At the DD-r²SCANH level, a Sn atom occupying a Ga lattice site in Cu1 Ga1 O3 S1 Sr2 in P4/nmm, No. 129 (dopant: Sn, 25%) (remark: doubtful) shows a theoretical widest gap near the Fermi level of 0.749 eV, a net spin moment of the cell of 0.500 μB and a largest spin moment on one atom of 0.081 μB. In the lab, undoped Cu1 Ga1 O3 S1 Sr2 (P4/nmm) shows a band gap of 2.43 eV (powder, diffuse reflectance).

According to r²SCAN, Sb substituting for Rh in MgRhF6 in R-3 (1 in 4) has a theoretical widest gap near the Fermi level of 2.083 eV and a theoretical gap between filled and empty levels of 0.000 eV.

According to HSE, a neutral Ge vacancy in F6 Ge1 Sr1 in R-3, No. 148 (32 atoms per supercell) (remark: doubtful) has a theoretical widest gap near the Fermi level of 3.577 eV.

At the HSE06+D3(BJ) level, a neutral Hf vacancy (site 4 of 4) in ordered HfS1.25Te0.75 in Pm, No. 6 (24 atoms per supercell) shows a theoretical widest gap near the Fermi level of 0.681 eV and a theoretical gap between filled and empty levels of 0.681 eV.

At the HSE level, Al5 As3 Ga3 P5 in Cm, No. 8 shows a theoretical widest gap near the Fermi level of 2.095 eV and a theoretical gap between filled and empty levels of 2.095 eV.

According to rVV10, ordered SnS1.2Se0.8 in P-3m1, No. 164 has a theoretical widest gap near the Fermi level of 0.389 eV and a theoretical gap between filled and empty levels of 0.389 eV. Measurements on SnS1.2Se0.8 (alloy, P-3m1) find a band gap of 1.71 eV (300 K, piezoreflectance).

At the HSE level, ordered GaP0.125As0.875 in Pmm2, No. 25 shows a theoretical widest gap near the Fermi level of 1.550 eV and a theoretical gap between filled and empty levels of 1.550 eV.

At the GGA-PBEsol level, LiGaSi2O6 in C2/c shows a theoretical widest gap near the Fermi level of 4.479 eV and a theoretical gap between filled and empty levels of 4.479 eV.

According to HSE, a neutral H interstitial in Gd1 K1 Te2 in R-3m, No. 166 (28 atoms per supercell) (remark: doubtful: the run may have ended in a false, metastable or unconverged electronic or spin state) has a theoretical widest gap near the Fermi level of 1.084 eV, a theoretical gap between filled and empty levels of 1.084 eV and a net spin moment of the cell of 50 μB.

According to HISS, a neutral F interstitial in double perovskite Bi2MnNiO6 in P2_1/c, No. 14 (40 atoms per supercell) has a theoretical widest gap near the Fermi level of 1.635 eV, a theoretical gap between filled and empty levels of 0.628 eV, a net spin moment of the cell of 19 μB and a largest spin moment on one atom of 2.884 μB.

According to vdW-DF, ilmenite CdSnO3 in R-3, No. 148 has a theoretical widest gap near the Fermi level of 1.282 eV and a theoretical gap between filled and empty levels of 1.282 eV. Experimentally, CdSnO3 (R-3) has a band gap of 3.07 eV (ilmenite).

At the HSE level, an As atom occupying a N lattice site in Ba3 F3 N1 in P2_1/m, No. 11 (substituted fraction x = 1/4) shows a theoretical widest gap near the Fermi level of 2.232 eV and a theoretical gap between filled and empty levels of 2.232 eV.

According to HSE06+D3(BJ), a neutral native Ge interstitial in Ga1 Ge1 Se1 in R-3m, No. 166 (24 atoms per supercell) has a theoretical widest gap near the Fermi level of 0.414 eV and a theoretical gap between filled and empty levels of 0.000 eV.

According to DD-RSH-CAM, a Fe atom occupying a W lattice site in α-WO3 in P4/ncc, No. 130 (substituted fraction x = 1/8) (remark: doubtful) has a theoretical widest gap near the Fermi level of 0.912 eV. In the lab, undoped WO3 (P21/c) shows a band gap of 2.7 eV.

At the GW (G₀W₀@HSE06) level, neutral In on the Ga site (site 2 of 2) in Al2 Ga3 In1 N6 in C222, No. 21 (24 atoms per supercell) shows a theoretical widest gap near the Fermi level of 3.342 eV and a theoretical gap between filled and empty levels of 3.342 eV.

At the r²SCAN+rVV10 level, a P atom occupying a Sb lattice site in Sb2 Sn1 Te4 in R-3m, No. 166 (substituted fraction x = 1/8) shows a theoretical widest gap near the Fermi level of 0.334 eV and a theoretical gap between filled and empty levels of 0.334 eV.